{"compound": "Sc₄CoCu₂Ga", "space_group": "R-3m, No. 166", "method": "PBEsol+DMFT", "largest lasting moment of a d shell in the paramagnet [μB]": 0.117, "largest instantaneous moment of a d shell [μB]": 1.431, "mass enhancement of the quasiparticles": 1.047}
{"compound": "La₈Sc₂Sb₂SeS₃", "space_group": "C2/m, No. 12", "method": "DFT-PBEsol", "volume [Å³/atom]": 28.4}
{"compound": "C15 ScIr₂", "space_group": "Fd-3m, No. 227", "method": "CHGNet 0.3.0 (machine-learned potential)", "shear modulus (Hill average) [GPa]": 38.27, "Young's modulus (Hill average) [GPa]": 108.7, "elastic constant C11 [GPa]": 256.6, "elastic constant C12 [GPa]": 212.6, "elastic constant C44 [GPa]": 55.44, "Poisson's ratio (Hill average)": 0.420}
{"compound": "YbAg₂P₂", "space_group": "P-3m1, No. 164", "method": "MACE-MPA-0 (machine-learned potential)", "bulk modulus [GPa]": 70}
{"compound": "HgSnSe", "space_group": "P4/nmm, No. 129", "method": "DFT-PBEsol", "formation energy [eV/atom]": -0.29}
{"compound": "RuCu3Ni5", "space_group": "I-4m2", "method": "DFT-r2SCAN", "formation energy [eV/atom]": 0.63}
{"compound": "Li4MnVP3O12", "space_group": "P1", "method": "DFT-r2SCAN", "bulk modulus [GPa]": 89}
{"compound": "AgBC4PN3", "space_group": "R3m", "system": "-2.4% uniaxial strain along [11-20]", "method": "HSE06+BSE", "binding energy of the lowest direct exciton [eV]": 2.822, "energy of the lowest bright exciton [eV]": 3.623}
{"compound": "SNF", "space_group": "P-42₁c, No. 114", "system": "under 1 GPa pressure", "method": "r2SCAN+D3(BJ)", "median energy of the optical transitions [eV]": 8.840}
{"compound": "Mn₃P", "space_group": "Cmcm, No. 63", "system": "[010] axis strained uniaxially by -1.6%", "method": "PBEsol+DMFT", "largest lasting moment of a d shell in the paramagnet [μB]": 1.738, "largest instantaneous moment of a d shell [μB]": 2.544, "mass enhancement of the quasiparticles": 3.602}
{"compound": "Fe₂Au₅Si", "space_group": "Pbam, No. 55", "method": "optB88-vdW", "remark": "not the ground state", "theoretical band gap [eV]": 0.00}
{"compound": "chalcopyrite copper gallium disulfide", "method": "DFT-r2SCAN", "volume [Å³/atom]": 18.8, "experimental value": "volume = 18.72 Å³/atom (diffraction)"}